DFT results

[r²SCAN+U] Li5Fe3Si2O10 in C2: mean atomic volume = 8.6 Å³/atom
[r²SCAN+U] VNbCs2Br6 in P-3m1, No. 164: crystal density = 4.50 g/cm^3
[PBE] RhTi4 in I4/m, No. 87: mean atomic volume = 16.1 Å³/atom
[r²SCAN] K2ZrF6 in C2/c: magnetic moment per atom = 0.00 μB per atom
[r²SCAN+U] quadruple perovskite Fe4Cu3CeO12 in Im-3, No. 204: magnetic moment per atom = 0.00 μB per atom
[r²SCAN] Pt7Sb in Fm-3m, No. 225: magnetic moment per atom = 0.00 μB per atom
[r²SCAN] Sn4Ru7Ti4 in P-43m, No. 215: ΔH_f = -0.59 eV per atom
[r²SCAN+D4] OH2ICl in Cm, No. 8: crystal density = 2.90 g/cm^3
[r²SCAN+rVV10] beta-Mg3As2: mean atomic volume = 21.0 Å³/atom [experimental value: Mg3As2 (Pn-3m): volume 22.70 Å³/atom (diffraction)]
[HSE06] rock-salt TlI: theoretical minimum direct band gap = 2.75 eV [experimental value: TlI (Cmcm): band gap 2.8 eV]
[r²SCAN] MnP-type MoAs in Pnma: mean atomic volume = 16.3 Å³/atom
[r²SCAN] Ti2ThN4 in Pbcn, No. 60: ΔH_f = -1.72 eV per atom
[r²SCAN] Sn13Nb in Amm2, No. 38: magnetic moment per atom = 0.00 μB per atom
[HSE06] CaPb2OsO6 in P21/c: bandgap calculated with the HSE06 hybrid functional = 0.27 eV
[r²SCAN] BeSrSiO4 in P63, No. 173: mean atomic volume = 12.0 Å³/atom
[r²SCAN] Na2ZnGeO4 in Pc: mean atomic volume = 13.2 Å³/atom [experimental value: volume 13.26 Å³/atom (diffraction)]